Compound  Symmetry  Theory  Result  expt.
B2 ScCu  Pm-3m  derived from r2SCAN and from the RPA on formation and cohesion (on r2SCAN's orbitals)  ΔEf(RPA) − ΔEf(DFT) 0.00 eV atom⁻¹  -
Sr2LaSi (strontium lanthanum silicide)  #129  r2SCAN meta-GGA  mass per unit volume 3.16 g/cm3; decomposition energy (negative if stable) 145 meV/atom; crystal binding energy relative to isolated atoms 3.32 eV atom⁻¹; N(EF) 0.77 per eV per atom  -
Mn2MoO5 (manganese molybdenum oxide)  #141  r2SCAN+U  modulus of rigidity (G) 33 GPa; E 89 GPa  -
W3Ru3Cd intermetallic  #8  r2SCAN meta-GGA  ΔHf 0.04 eV atom⁻¹  -
Pt2SnVSe6  Pm  r2SCAN+rVV10  decomposition energy (negative if stable) 58 meV/atom; crystal binding energy relative to isolated atoms 4.25 eV atom⁻¹; N(EF) 0.26 per eV per atom  -
Rb2Sn2O3 (rubidium tin oxide)  #166  r2SCAN meta-GGA  volume per atom 23.3 Å³ per atom  volume = 23.07 Å³/atom (diffraction)
LaVF7 (lanthanum vanadium fluoride)  #15  r2SCAN+U+rVV10  ΔHf -3.65 eV atom⁻¹  -
PdH  F-43m  r2SCAN+rVV10  volume per atom 9.2 Å³ per atom  PdH (Fm-3m): volume = 8.52 Å³/atom (diffraction)